Simulation summary

| Crystal | Symmetry | Case | Theory | Remark | Result | observed |
|---|---|---|---|---|---|---|
| LaPd3Se4 | Pm-3n | +1.5% isotropic strain within the (110) plane | GGA-PBE | - | volume 23 Å³ per atom | - |
| Ta3NbC4 | Pmm2 | - | PET-MAD-S 1.6 (machine-learned potential) | - | volume 12 Å³ per atom | - |
| Mg4NSbCl2 | I-4m2 | - | GGA-PBEsol | - | volume 19 Å³ per atom | - |
| TaOBrI | - | two-dimensional crystal | GGA-PBE | doubtful | mean distance to the nearest neighbour 2.345 Å; mean distance from the Ta site to its first shell of neighbours 1.945 Å | - |
| InGa3B2As6 | P3m1 | - | PET-OMAD-S (machine-learned potential) | - | volume 20 Å³ per atom | - |
| GeSi2O6 | C222 | at a pressure of 12 GPa | r2SCANh | - | theoretical smallest direct gap 6.113 eV | - |
| TiHfO4 | Pnc2 | - | TPSS | - | theoretical smallest direct gap 3.287 eV | - |
| FeLi3 | Pm-3m | - | r²SCAN | doubtful: it includes the strain energy of another functional's geometry | energy of formation 0.4 eV per atom | - |
| WMo3S8 | Imm2 | -1.5% biaxial strain in the (010) plane | optB88-vdW | - | volume 18 Å³ per atom | - |
| Hf4CrN5 | I4/m | - | GGA-PBE | - | net moment 0.3 μB per atom | - |
| Ta3W3N4 | P4mm | +1% uniaxial strain along [110] | r²SCAN | - | lattice constant a 3.043 Å; lattice constant c 12.69 Å; density 16.26 g/cm³; mean distance to the nearest neighbour 2.183 Å; shortest distance from N to its first shell of neighbours 2.167 Å; longest distance from N to its first shell of neighbours 2.285 Å | - |
| Ga3AlSb4 | Cm | Cm-ordered, unlike-pair fraction 46% | GGA-PBEsol | - | energy relative to the Cm order with 42% unlike pairs 0.207 meV/atom | - |
| CuGaSSe | Cc | (100) in-plane biaxial strain of +2.4%, no out-of-plane cell relaxation | RPBE | doubtful: the gap is so narrow that the bands may be inverted | mean electron mass 0.07 electron masses | - |
| CrNbO4 | Cmcm | - | GGA-PBE | - | energy of formation -2.3 eV per atom | - |
| GeGaSbSe4 | I-4m2 | - | rev-vdW-DF2 | - | volume 25 Å³ per atom | - |
| Ga2AlP3 | I-4m2 | (001) in-plane biaxial strain of -2.4%, no out-of-plane cell relaxation | PET-MAD-S 1.6 (machine-learned potential) | - | lowest optical phonon at the zone centre (negative if imaginary) 97.56 cm⁻¹ | - |
| CuCo2Ge2 | Pmma | +1.6% isotropic strain within the (100) plane | LDA | - | theoretical band gap 0.0 eV | - |
| Zr2O3Te | Pmm2 | - | HSE06@PBE | - | theoretical smallest direct gap 1.477 eV | - |
| RbMnTe2 | I-4m2 | - | r²SCAN | - | density of states within about 0.2 eV of the Fermi level 0.373 states/eV per atom; mean Fermi velocity 4.226 10⁵ m/s; spin polarisation near the Fermi level 100 %; largest spin moment on one atom 3.956 μB | - |
| CeRu2Si2 | I4/mmm | (100) in-plane biaxial strain of -3%, no out-of-plane cell relaxation | MACE-MPA-0 (machine-learned potential) | - | energy relative to the unstrained cell 28.73 meV/atom; mean in-plane stress, positive in tension -9.535 GPa | - |
| Ag3BO3 | R32 | uniaxial strain ε = -2.4% along [0001] | LDA | - | energy relative to the unstrained cell 1.606 meV/atom; uniaxial stress, positive in tension -1.797 GPa | - |
| In3Ga2AlP6 | P3m1 | - | GGA-PBEsol | - | volume 23 Å³ per atom | - |
| Al4NP2As | R3m | - | GFN1-xTB (tight binding) | - | lowest optical phonon at the zone centre (negative if imaginary) 45.76 cm⁻¹ | - |
| LaHfCoAu | Amm2 | - | LDA | - | density of states within about 0.2 eV of the Fermi level 0.796 states/eV per atom; mean Fermi velocity 3.437 10⁵ m/s | - |
| CdO | F-43m | -0.75% biaxial strain in the (001) plane | GGA-PBEsol | - | energy relative to the unstrained cell 0.205 meV/atom; mean in-plane stress, positive in tension -0.270 GPa | - |
| MgS | P63mc | at 3 GPa | GGA-PBEsol | - | volume 22 Å³ per atom | MgS (Fm-3m) at ambient pressure: volume 17.61 Å³/atom (diffraction) |
| NbZr2O6 | P-3m1 | +2.4% isotropic strain within the (0001) plane | r²SCAN | - | energy relative to the unstrained cell 10.56 meV/atom; mean in-plane stress, positive in tension 6.499 GPa | - |
| ZrCr3N4 | Cmmm | at a pressure of 9 GPa | GGA-PBEsol | - | theoretical band gap 0.0 eV | - |
| Rb4SnS4 | P-43m | - | GGA-PBEsol | without LO-TO splitting | top optical phonon 325 cm⁻¹ | - |
| Cs2AuInI6 | P4/mmm | - | MACE-MPA-0 (machine-learned potential) | - | shear modulus (Hill average) 7.67 GPa; Young's modulus (Hill average) 20.15 GPa; elastic constant C11 39.17 GPa; elastic constant C12 13.73 GPa; elastic constant C13 11.92 GPa; elastic constant C33 19.36 GPa | - |
| SrSc2NbO6 | P4/mmm | at a pressure of 3 GPa | GGA-PBEsol | - | lattice constant a 3.884 Å; lattice constant c 7.997 Å; density 5.045 g/cm³; mean distance to the nearest neighbour 2.100 Å; mean distance from the Nb site to its 12 nearest neighbours 2.567 Å | - |
| Al5GaN6 | P31m | - | vdW-DF-C09 | doubtful: it includes the strain energy of another functional's geometry | energy of formation -1.6 eV per atom | - |